Calculations on Zr2TiGe6 (C222, #21) with BLYP yield a density of states within about 0.2 eV of the Fermi level of 0.531 states/eV per atom. Calculations on TiIrRhAl (I-4m2, #119) (keeping the TiIrRhGa lattice) with DFT (PBEsol) yield a density of states within about 0.2 eV of the Fermi level of 0.262 states/eV per atom and a mean Fermi velocity of 6.637 10⁵ m/s. Calculations on CuO (P4_2/mmc, #131) with r2SCAN meta-GGA yield a density of states within about 0.2 eV of the Fermi level of 0.538 states/eV per atom and a mean Fermi velocity of 3.069 10⁵ m/s. Calculations on La2Ni2In (P4/mbm) with DFT-LDA yield a density of states within about 0.2 eV of the Fermi level of 0.640 states/eV per atom. Calculations on MnCo4Ga3 (P4/mmm) with SOGGA11 yield a density of states within about 0.2 eV of the Fermi level of 0.638 states/eV per atom, a spin polarisation near the Fermi level of 43.00 % and a largest spin moment on one atom of 2.916 μB. With rev-vdW-DF2, we obtain for FeAl (Pm-3m, #221) (-0.8% (111) biaxial strain) a density of states within about 0.2 eV of the Fermi level of 1.127 states/eV per atom, a mean Fermi velocity of 3.143 10⁵ m/s, a spin polarisation near the Fermi level of -67.96 %, a largest spin moment on one atom of 0.643 μB, an energy relative to the unstrained cell of 1.984 meV/atom and a mean in-plane stress, positive in tension of -3.452 GPa. In the lab, unstrained FeAl (Pm-3m) shows an ordered moment of 0 μB (for Fe). With DFT (PBEsol), we obtain for Sb3GaS4Te2 (Cm, #8) (keeping the In3GaS4Te2 lattice) a density of states within about 0.2 eV of the Fermi level of 0.154 states/eV per atom. With HSE06 hybrid DFT, we obtain for Fe5SbAs3 (Imm2, #44) a density of states within about 0.2 eV of the Fermi level of 0.278 states/eV per atom, a spin polarisation near the Fermi level of 1.36 % and a largest spin moment on one atom of 2.887 μB. With r2SCAN meta-GGA, we obtain for L12 TiPd3 (+1.2% (111) biaxial strain) (remark: doubtful: the average over energy may be far from the value at the Fermi level itself, and can even change the other way) a density of states within about 0.2 eV of the Fermi level of 0.537 states/eV per atom and a mean Fermi velocity of 2.209 10⁵ m/s. Calculations on MnFeGe2 (P4/mmm, #123) (-2.25% (100) biaxial strain) with N12 (remark: doubtful: the cell isn't fully relaxed) yield a density of states within about 0.2 eV of the Fermi level of 0.750 states/eV per atom, a mean Fermi velocity of 2.946 10⁵ m/s, a spin polarisation near the Fermi level of -34.13 %, a largest spin moment on one atom of 0.604 μB, an energy relative to the unstrained cell of 15.06 meV/atom and a mean in-plane stress, positive in tension of -8.950 GPa. Calculations on alpha-NiS ((0001) in-plane biaxial strain of -2.25%, no out-of-plane cell relaxation) with r2SCAN meta-GGA yield a density of states within about 0.2 eV of the Fermi level of 0.611 states/eV per atom and a mean in-plane stress, positive in tension of -8.451 GPa. With HSE06 hybrid DFT, we obtain for Pd6InSb (P4/mmm) a density of states within about 0.2 eV of the Fermi level of 0.134 states/eV per atom.